{"formula": "GaNi3Te2", "case": "sheet", "xc": "r2SCAN+D3(BJ)", "density of states N(E) averaged over approximately EF ± 0.2 eV [states/eV per atom]": 0.571}
{"formula": "ordered Ga2Se2Te0.5S0.5", "sg": "Pmm2", "case": "2 + 2 superlattice", "xc": "SevenNet-0 (machine-learned potential)", "ΔHf [eV per atom]": -0.6}
{"formula": "orthorhombic Ga2Se3", "sg": "Imm2", "measured": "Ga2Se3 (Cc): volume 24.56 Å³/atom (diffraction)", "xc": "r²SCAN", "atomic volume [Å3/atom]": 25}
{"formula": "TiMnCoGa", "sg": "F-43m", "xc": "optB88-vdW", "magnetic moment per atom [μB/atom]": 0.2}
{"formula": "MgPt2In", "sg": "P4/mmm", "xc": "PBEsol", "atomic volume [Å3/atom]": 16}
{"formula": "Ti4CN", "sg": "Pmma", "case": "2 + 2 superlattice", "xc": "r²SCAN", "atomic volume [Å3/atom]": 13}
{"formula": "AuCd-type PtMo", "xc": "PBEsol", "ΔHf [eV per atom]": -0.4}
{"formula": "Lu2H2ClI3", "sg": "P3m1", "xc": "MACE-MPA-0+D3(BJ) (machine-learned potential)", "Hill shear modulus [GPa]": 19.34, "Hill-averaged Young's modulus [GPa]": 47.37, "c11 [GPa]": 111.2, "c12 [GPa]": 31.51, "c13 [GPa]": 3.54, "c33 [GPa]": 27.03}
{"formula": "ZrTiSe2H2Br2", "sg": "R3m", "case": "1 + 1 superlattice", "xc": "r2SCAN+D3(BJ)", "hole effective mass (harmonic mean over directions) [m0]": 0.968}
{"formula": "Ni3Ti2", "sg": "I4/mmm", "xc": "PBEsol", "atomic volume [Å3/atom]": 12}
{"formula": "BiIn8Sb", "sg": "P-3m1", "case": "1 + 1 superlattice", "xc": "PBEsol", "ΔHf [eV per atom]": 0.0}
{"formula": "TaNi3Ga2", "sg": "P4/mmm", "xc": "r2SCAN-L", "density of states N(E) averaged over approximately EF ± 0.4 eV [states/eV per atom]": 0.687}
{"formula": "InAuCuZr3", "sg": "P4/mmm", "case": "1 + 1 superlattice", "xc": "r²SCAN", "atomic volume [Å3/atom]": 20}
{"formula": "Pt3Pd3Nb2", "sg": "Pmmm", "case": "1 + 1 superlattice", "xc": "PBEsol", "density of states N(E) averaged over approximately EF ± 0.4 eV [states/eV per atom]": 0.515}
{"formula": "PtSrSi2Ge", "sg": "I4mm", "xc": "r²SCAN", "ΔHf [eV per atom]": -0.7}
{"formula": "HfSSe", "case": "sheet, two layers, turned 180°, Se over Hf", "xc": "r2SCAN+D3(BJ)", "remark": "doubtful", "electron affinity (EA) [eV]": 4.9}